First-principles data

| crystal | space group | case | experimental value | theory | remark | result |
|---|---|---|---|---|---|---|
| AgIn3 | P-6m2 | - | - | PET-OMat-S (machine-learned potential) | - | formation energy 0.02 eV/atom |
| PbFCl-type lanthanum fluorosulfide | - | +3% equibiaxial strain in (001) | unstrained LaSF (P4/nmm): band gap = 2.71 eV (powder, diffuse reflectance) | PBE0@PBE | - | calculated band gap 3.45 eV |
| cobalt aluminide | Pm-3m | lattice parameters set to IrAl values | - | optB86b-vdW | - | magnetic moment 0.03 μB/atom |
| wurtzite boron phosphide | - | - | BP (F-43m): smallest direct gap = 4.25 eV (film, photo- and electroreflectance) | HSE03 | - | calculated smallest direct gap 3.432 eV |
| InCl | Fm-3m | - | - | r2SCAN meta-GGA | - | hole mass (harmonic mean over directions) 0.344 m_e |
| Ca2PI | R-3m | - | a = 4.31 Å | GGA-PBEsol | - | lattice constant a 4.248 Å; lattice constant c 21.99 Å; density 3.451 g/cm³; mean distance to the nearest neighbour 2.953 Å; shortest distance from Ca to its first shell of neighbours 2.825 Å; longest distance from Ca to its first shell of neighbours 2.825 Å |
| HfTaC2 | P4/mmm | - | - | PET-OMat-S (machine-learned potential) | - | lowest optical phonon at the zone centre (negative if imaginary) 159.1 cm⁻¹ |
| L12 PdCu3 | Pm-3m | on the lattice of AuCu3 | - | GGA-PBEsol | - | mean distance to the nearest neighbour 2.627 Å; mean distance from the Pd site to its 12 nearest neighbours 2.627 Å |
| beta-brass (CuZn) | - | - | density = 8.32 g/cm³ (zhanghengite, calculated from X-ray cell), a = 2.951 Å (CsCl type (B2)) | GGA-PBEsol | - | density 8.690 g/cm³; mean distance to the nearest neighbour 2.520 Å; lattice constant a 2.910 Å; mean distance from the Cu site to its 8 nearest neighbours 2.520 Å |
| TiSiC2 | P-4m2 | -1% equibiaxial strain in (110) | - | GGA-PBEsol | - | strain normal to the (110) plane 1.368 % |
| VWCN | R3m | - | - | GGA-PBE | - | volume 9.9 Å³/atom |
| 3C-silicon carbide | - | +0.8% [110] uniaxial strain | unstrained SiC (3C, F-43m): band gap = 2.2 eV (bulk) | HSE06@PBE | - | calculated band gap 2.20 eV |
| delafossite copper gallium oxide | - | - | - | MS2 | - | electron effective mass 0.48 m_e |
| zinc-blende indium phosphide | F-43m | (111) in-plane biaxial strain of +2%, no out-of-plane cell relaxation | unstrained InP (F-43m): hole mass = 0.64 m_e (density-of-states) | GGA-PBEsol | doubtful: the gap is so narrow that the bands may be inverted | hole mass (harmonic mean over directions) 0.077 m_e |
| W2IrCu | Pmm2 | - | - | SevenNet-l3i5 (machine-learned potential) | - | formation energy 0.04 eV/atom |
| GaAl2P2As | Cm | - | - | GGA-PBEsol | - | bulk modulus 81 GPa |
| tantalum arsenide | I41md | - | - | GGA-PBEsol | - | calculated band gap 0.00 eV |
| Ti2CN | P4/mmm | - | - | GGA-PBEsol | - | bulk modulus 284 GPa |
| Ta2Mo2CN | I-4m2 | - | - | r2SCAN meta-GGA | - | formation energy -0.49 eV/atom |
| rubidium azide | P4/mmm | +1.5% equibiaxial strain in (100) | - | r²SCAN+D3(BJ) | - | calculated smallest direct gap 4.192 eV |
| lithium fluoride | Fm-3m | - | volume = 8.17 Å³/atom (diffraction) | PBE+D3(BJ) | - | volume 8.2 Å³/atom |
| marcasite-type ruthenium diarsenide | - | - | - | GGA-PBEsol | - | longest distance from As to its first shell of neighbours 2.498 Å |
| Be4Se3S | P-43m | - | - | GGA-PBEsol | - | density 3.907 g/cm³; mean distance to the nearest neighbour 2.160 Å; lattice constant a 5.061 Å; mean distance from Se to its 4 nearest neighbours 2.213 Å; mean distance from S to its 4 nearest neighbours 2.129 Å |
| indium monoselenide | Fm-3m | lattice parameters set to InTe values | - | GGA-PBEsol | - | density of states within about 0.2 eV of the Fermi level 0.600 states/eV per atom; mean Fermi velocity 7.106 10⁵ m/s |
| antifluorite Li2Te | Fm-3m | - | - | DFT-LDA | - | hole mass (harmonic mean over directions) 0.457 m_e |
| Nb4CN2 | I4/mmm | - | - | r2SCAN meta-GGA | - | volume 12.2 Å³/atom |
| cristobalite-like boron phosphate | - | +1% equibiaxial strain in (110) | - | GGA-PBEsol | - | longitudinal speed of sound in a polycrystal 7.029 km/s; transverse speed of sound in a polycrystal 4.699 km/s; elastic Debye temperature 691.0 K |
| zinc-blende cadmium telluride | F-43m | (001) in-plane biaxial strain of +3.6%, no out-of-plane cell relaxation | - | Stillinger-Weber (force field) | - | energy relative to the unstrained cell 16.94 meV/atom; mean in-plane stress, positive in tension 2.057 GPa |
| Sc2GaC2 | I4/mmm | - | - | GGA-PBEsol | - | volume 13.4 Å³/atom |
| NbW | Pm-3m | 1 + 1 superlattice | - | GGA-PBEsol | - | volume 16.5 Å³/atom |
| dinickel boride | I4/mcm | - | - | GGA-PBEsol | without LO-TO splitting | highest zone-center phonon 501 cm-1 |
| w-indium nitride | - | +1.5% equibiaxial strain in (0001) | unstrained InN (wurtzite, P63mc): band gap = 0.7 eV (298 K, approximate) | GGA-PBE | doubtful: the gap is so narrow that the bands may be crossed or inverted | calculated band gap 0.02 eV |